Experimentally, LiBr (Fm-3m) has a formation enthalpy of -350.2 kJ/mol (298 K, thermochemical tables). DFT (r2SCAN) predicts that wurtzite lithium bromide [P6<sub>3</sub>mc] has a ΔE<sub>f</sub> of -1.7 eV atom⁻¹.

r2SCAN+rVV10 predicts that tetragonal Na<sub>4</sub>ZnPCl<sub>3</sub> [P4/nmm] has a crystal density of 2.62 g/cm^3, a formation energy with respect to competing phases of 17 meV per atom and a cohesive energy of 3.11 eV atom⁻¹.

r2SCAN+rVV10 gives Lu<sub>2</sub>SnC MAX phase a plasma frequency maximized over polarization directions of 5.69 eV and a plasma frequency spread Δω<sub>p</sub> (max − min) of 4.39 eV.

DFT (r2SCAN) gives cubic zirconium boride (ZrB<sub>6</sub>) [Pm-3m] a maximum zone-center phonon frequency without the nonanalytic correction of 1385 cm⁻¹ and a minimum optical vibrational frequency of -117 cm⁻¹.

DFT (r2SCAN) gives monoclinic NiSi<sub>2</sub>P<sub>3</sub> [Cm] a crystal density of 3.36 g/cm^3, a formation energy with respect to competing phases of 19 meV per atom, a cohesive energy of 4.33 eV atom⁻¹ and a N(E<sub>F</sub>) of 0.21 per eV per atom.

DFT (r2SCAN) gives hexagonal lithium magnesium borate [P6<sub>3</sub>/m] (remark: without LO-TO splitting) a highest phonon wavenumber at q = 0 (without LO–TO splitting) of 1246 cm⁻¹.

hybrid DFT (HSE06) gives orthorhombic BaBe<sub>2</sub>Si<sub>2</sub>O<sub>7</sub> [Pmn2<sub>1</sub>] a theoretical E<sub>g</sub> (direct) of 7.98 eV.

DFT (r2SCAN) gives hexagonal barium copper iodide (Ba<sub>2</sub>Cu<sub>2</sub>I) [P-6m2] a crystal density of 5.35 g/cm^3, a formation energy with respect to competing phases of -32 meV per atom, a cohesive energy of 3.31 eV atom⁻¹ and a N(E<sub>F</sub>) of 0.76 per eV per atom.

r2SCAN, from the Fermi surface gives Nb2CP [P63/mmc] a direction-averaged plasma frequency of 5.18 eV.

r2SCAN+rVV10 gives HgPtS2 [C2/m] a min ω<sub>opt</sub>(Γ) of 59 cm⁻¹ and a maximum zone-center phonon frequency with LO-TO splitting of 368 cm⁻¹.

DFT (r2SCAN) gives Sn3SeS2 [Ama2] a ΔE<sub>f</sub> of -0.5 eV atom⁻¹.

In experiments on BaTiO3 (tetragonal, P4mm), the smallest direct gap is 3.13 eV (single crystal, 298 K, from k^2 extrapolation, optical absorption edge). G0W0 from r2SCAN predicts that rhombohedral barium metatitanate has a lowest direct E<sub>g</sub>^QP (G0W0 from r2SCAN) of 4.64 eV and a r2SCAN-based G0W0 direct–fundamental gap difference of 0.40 eV.

DFT (r2SCAN) gives Li2B3N3I2 [P321] a r2SCAN electronic dielectric constant of 3.30.

a calculation of effective masses (r2SCAN on HSE06's structure, without spin-orbit coupling) gives SrCdHfSnO6 [R3] an avg. m<sub>h</sub>* of 4.02 mₑ, a m*<sub>DOS</sub>,e of 0.35 mₑ, a lightest principal electron mass of 0.34 mₑ, a heaviest principal electron mass of 0.39 mₑ, an energy of the next band above the CBM at the same k-point, relative to the CBM of 2.91 eV and a valence-band DOS effective mass of 6.65 mₑ.

DFT (r2SCAN) gives rosiaite-type calcium metaantimonate a crystal density of 5.24 g/cm^3, a formation energy with respect to competing phases of -78 meV per atom and a cohesive energy of 4.76 eV atom⁻¹.

r2SCAN, for the best-conducting or the mean polarisation predicts that cubic intermetallic CaMgCd<sub>4</sub> [F-43m] has an energy of the first plasmon for the polarisation of highest conductivity or averaged over polarisations of 8.78 eV.

G0W0 from r2SCAN gives cubic rubidium nickel chloride (Rb<sub>2</sub>NiCl<sub>6</sub>) [Fm-3m] (start: r²SCAN) a lowest direct E<sub>g</sub>^QP (G0W0 from r2SCAN) of 2.59 eV and a r2SCAN-based G0W0 direct–fundamental gap difference of 0.03 eV.

DFT (r2SCAN) predicts that orthorhombic barium magnesium cobalt hydride (BaMg<sub>2</sub>CoH<sub>8</sub>) [Pmmm] (wavelength: 633, thickness: 10) has a minimum plasma energy over polarizations of 3.18 eV, a width of the transparency window above the lowest plasmon of 2.85 eV, a reflectivity R(λ = 633 nm) of 10 %, a −ε<sub>1</sub>/ε<sub>2</sub> at 633 nm of 0.00, a CIELAB lightness of 30 and an a* of 7.

DFT (r2SCAN) predicts that rhombohedral ScTiB<sub>2</sub>C [R3m] has a mean atomic volume of 10 Å3/atom.

Experimentally, P3N5 (α) has a density of 2.77 g/cm³. hybrid DFT (HSE06) predicts that α-phosphorus(V) nitride [C2/c] has a theoretical E<sub>g</sub> (direct) of 5.35 eV, a crystal density of 2.75 g/cm^3 and a formation energy with respect to competing phases of -198 meV per atom.

r2SCAN+rVV10 gives tetragonal thorium zirconium antimonide (ThZrSb) [I4/mmm] a net magnetization of 0.0 μB/atom.

r2SCAN+rVV10 gives CdAsP [I212121] a ΔE<sub>f</sub> of -0.1 eV atom⁻¹.

optB86b-vdW predicts that trigonal bismuth tellurium iodide [P-3m1] has a mean atomic volume of 38 Å3/atom.

DD-RSH-CAM with spin-orbit coupling predicts that orthorhombic AlSbSe<sub>3</sub> [Cmc2<sub>1</sub>] has a theoretical DD-RSH-CAM minimum direct gap minus fundamental gap of 0.18 eV.